Simulation summary

- Hf2Ta3VC6 in C2/m: r²SCAN+SOC DOS within ~0.4 eV of EF 0.304 states/eV per atom
- YCuZn in P31m, Li substituting for Zn, 1 in 9: r²SCAN lattice constant a 7.061 Å, c-axis lattice parameter 3.897 Å, average of the 12 shortest interatomic distances from the doping site 2.989 Å, change in cell volume per atom 0.743 %
- A15 W3Si in Pm-3n, neutral H interstitial, 32-atom cell: mBEEF DOS within ~0.4 eV of EF 0.424 states/eV per atom
- ordered Ta1.5Nb1.5WC2 in P3m1, trigonal, P_C (next to 3 Nb and 3 W), 1 in 16: HSE06 substitution energy 1.94 eV
- Cu8Al in I4/mmm, tetragonal, (110)-oriented surface, 10.8 Å film: PBEsol surface energy σ 1.85 J/m^2
- Ba2LiAg3InGe3 in P-4m2, tetragonal: r²SCAN theoretical density 6.544 g/cm3, mean nearest-neighbour distance 2.850 Å, lattice constant a 4.629 Å, c-axis lattice parameter 11.11 Å, mean bond length at the In site for 4-fold coordination 2.794 Å, mean bond length at the Ge site for 4-fold coordination 2.711 Å
- ordered CdSe0.5Te0.5 in Pmc2_1, orthorhombic, (010)-oriented surface, 7.7 Å film: PBEsol valence band maximum below the vacuum level 5.26 eV
- Ti3Au4Al in I4/mmm, tetragonal, (100)-oriented surface, 8.8 Å film: PET-OMat-S (machine-learned potential) surface energy σ 1.31 J/m^2
- rock-salt PbTe in Fm-3m, Sn substituting for Pb, 1 in 16: r²SCAN lattice constant a 6.527 Å, average of the 6 shortest interatomic distances from the doping site 3.225 Å, change in cell volume per atom -0.417 %
- ordered GeSe0.25Te0.75 in Pm, monoclinic, Sb_Se, 1 in 4: HSE06 (remark: doubtful: it includes the strain energy of another functional's geometry) substitution energy 0.97 eV
- Ni3Ti-type ZrPt3, Y_Zr (site 2 of 2), 1 in 8: HSE06 substitution energy 0.11 eV
- Nb4VIr5 in P4/mmm, tetragonal, (110)-oriented surface, 4.0 Å film: HSE06 (remark: doubtful) DOS within ~0.2 eV of EF 0.779 states/eV per atom
- ScPt2Si2 in P4/nmm, Sb substituting for Si (4-fold site), 1 in 16: vdW-DF2 DOS within ~0.4 eV of EF 0.451 states/eV per atom
- CuTa2O6 (copper(II) tantalate) in P-1, triclinic: r²SCAN+rVV10 (remark: not the ground state; doubtful) directional harmonic mean hole mass ⟨1/mh*⟩⁻¹ 1.147 m0
- Au6CuIn2 in P4_2/mnm, tetragonal: PBEsol (remark: without LO-TO splitting) top zone-centre optical mode 154 cm^-1
- TiCoP in Pnma, orthorhombic, (001)-oriented surface, 6.8 Å film: HSE06 (remark: doubtful: it includes the strain energy of another functional's geometry) surface energy σ 2.97 J/m^2
- Hf3ZrO in Pm-3m, cubic, S_O, 1 in 8: HSE12s DOS within ~0.4 eV of EF 0.561 states/eV per atom
- YIr3B2 in P6/mmm: HSE06 V/N 13.2 Å^3/atom [measured: YIr3B2 (C2/m): volume = 13.18 Å³/atom (diffraction)]
- CaFe2SiP in I4mm, tetragonal, (100)-oriented surface, 5.8 Å film: WC vacuum work function 3.53 eV
- ScHfPd6 in P6_3/mmc, hexagonal: r²SCAN+SOC DOS within ~0.4 eV of EF 0.432 states/eV per atom
- CdI2-type hafnium disulfide, 2D slab, 1 layer: rev-vdW-DF2 directional harmonic mean hole mass ⟨1/mh*⟩⁻¹ 0.251 m0
- Rb2SeCl6 in Fm-3m, cubic, W_Se, 1 in 4: PET-OMat-S (machine-learned potential) substitution energy -2.36 eV
- ordered Rb0.5K0.5CO in Cmcm, orthorhombic: PBEsol (remark: doubtful: the cell and its end members may not have kept one structure) ΔH_mix relative to KCO (I4/mmm) and RbCO (I4/mmm) 5.503 meV/atom
- RbAlC2O6 in R-3, rhombohedral, neutral v_Rb, 40-atom cell: r²SCAN0 calculated gap between the highest occupied and lowest unoccupied levels 0.000 eV, net spin magnetization integrated over the cell 1 μ_B, largest atomic spin magnetic moment 0.069 μ_B